Computed values

Formula & Symmetry & Case & Theory & Remark & Volume [Å³ per atom] & experiment \\
\hline
titanium niobium nitride TiNbN$_{2}$ & P4/mmm & (001) in-plane biaxial strain of +1.6% & mBEEF & - & 10.3 & - \\
rubidium palladium nickel hydride Rb$_{2}$PdNiH$_{6}$ & P$\bar{3}$m1 & - & OFR2 & - & 14.5 & - \\
W2Si3Ge & Amm2 & +1.2% uniaxial strain along [100] & r²SCAN & - & 14.0 & - \\
Ga7As3Bi4 & R3m & - & PET-OMAD-S (machine-learned potential) & - & 27.6 & - \\
Y$_{2}$TaN$_{3}$O & Immm & under an applied pressure of 10 GPa & HSE06 & - & 12.9 & - \\
HgBrI & Cmc2$_{1}$ & under an applied pressure of 1 GPa & HSE06+D3 & - & 35.1 & - \\
TiNiAl6 & C2/m & - & MACE-MPA-0 (machine-learned potential) & doubtful: it relaxed to a cell whose proportions differ from the given one's by over 8% & 14.9 & - \\
rhodium germanide Rh$_{5}$Ge & C2/m & under an applied pressure of 3 GPa & SevenNet-l3i5 (machine-learned potential) & - & 14.2 & - \\
Rb$_{2}$AsSnH & P2$_{1}$/m & - & PBEsol & - & 30.8 & - \\
rubidium lithium iridium chloride RbLiIrCl$_{6}$ & P$\bar{3}$1m & - & PET-OMat-S (machine-learned potential) & - & 28.1 & - \\
Co-In compound CoIn$_{3}$ & P4$_{2}$/mnm & uniaxially strained by +0.75% along [110] & r²SCAN & - & 20.6 & unstrained CoIn3 (P42/mnm): volume 20.70 Å³/atom (diffraction) \\
Ca-Au-In-Sn compound CaAu$_{4}$In$_{2}$Sn & R$\bar{3}$m & - & HSE03 & - & 21.7 & - \\